TiS3 (P21/m): calculated and measured properties

Lattice thermal conductivity at 300 K: calculated: Boltzmann equation in the hybrid HSE06+D3, by the Boltzmann equation in HSE06 10.99 W/(m K); Boltzmann equation in r2SCAN+rVV10 8.43 W/(m K); Boltzmann equation in r2SCAN+D4 8.57 W/(m K); r2SCAN+rVV10 8.5 W/(m K) | lab: 3.5 W/(m K) (thermal conductivity, polycrystal, 95% dense, laser flash diffusivity from 323 K); 3.7 W/(m K) (thermal conductivity, polycrystal, 95% dense, 325 K, laser flash diffusivity)
Band gap: calculated: CAM-B3LYP, on the r2SCAN+rVV10 structure 3.88 eV; DFT (LDA) 0.00 eV; mTASK, on the r2SCAN+rVV10 structure 0.91 eV; DFT-r2SCAN 0.49 eV; N12 0.29 eV; HSE06, on the r2SCAN+rVV10 structure 1.08 eV; GLLB-SC 0.76 eV; PBE0 1.73 eV; DD-RSH-CAM, on the r2SCAN+rVV10 structure 1.18 eV; DFT-PBE 0.24 eV; BEEF-vdW 0.32 eV; DFT-PBEsol 0.15 eV; DFT-HSE06 1.08 eV; GW (G0W0 from PBE) 0.96 eV | lab: 1.3 eV; 0.9 eV (77 K, photocurrent spectroscopy); 1.0 eV (optical gap, rounded literature value)
Density: calculated: rev-vdW-DF2 3.25 g/cm³; DFT-r2SCAN 3.1 g/cm³; optB86b-vdW 3.25 g/cm³; r2SCAN+D3(BJ) 3.248 g/cm³; DFT-HSE06 2.99 g/cm³; HSE06+D3 3.241 g/cm³; r2SCAN+D3 3.25 g/cm³; DFT-PBE 2.87 g/cm³; PBE+D3(BJ) 3.366 g/cm³; r2SCAN+D4 3.2 g/cm³; r2SCAN+rVV10 3.22 g/cm³; vdW-DF-cx 3.32 g/cm³ | lab: 3.25 g/cm³ (x-ray); 3.22 g/cm³ (pycnometry)
Highest zone-center phonon (calculated without LO-TO splitting): calculated: PBE0 595 cm⁻¹; DFT (LDA) 532 cm⁻¹; MS2 559 cm⁻¹; DFT-PBE 546 cm⁻¹; optB86b-vdW 533 cm⁻¹; vdW-DF3-opt2 531 cm⁻¹; SCAN 563 cm⁻¹; revPBE+D3 533 cm⁻¹; DFT-HSE06 591 cm⁻¹; r2SCAN+D3 573 cm⁻¹; RPBE 552 cm⁻¹; DFT-r2SCAN 573 cm⁻¹; revPBE 550 cm⁻¹; DFT-PBEsol 537 cm⁻¹ | lab: 559 cm⁻¹ (298 K, Ag mode, Raman); 556 cm⁻¹ (monoclinic, 300 K, Raman spectroscopy); 562 cm⁻¹ (298 K, Ag mode, Raman)
Volume: calculated: BEEF-vdW 19.96 Å³/atom; PET-MAD-S 1.6+D3(BJ) (machine-learned potential) 18.4 Å³/atom; DFT-PBE 20.81 Å³/atom; DFT-r2SCAN 19.28 Å³/atom; HSE06+D3 18.45 Å³/atom; SCAN+rVV10 18.48 Å³/atom; DFT-PBEsol 18.12 Å³/atom; DFT (LDA) 17.2 Å³/atom; DFT-HSE06 20.02 Å³/atom; PBE+D3(BJ) 17.77 Å³/atom; PET-OMat-S+D3(BJ) (machine-learned potential) 17.62 Å³/atom; revPBE+D3 17.08 Å³/atom; PBE0 20.05 Å³/atom; optB86b-vdW 18.38 Å³/atom | lab: 18.12 Å³/atom (293 K, diffraction)